lonsdaleite (C) / AM05 / volume per atom: 5.7 Å³ per atom; vs experimental value: volume 5.66 Å³/atom (diffraction)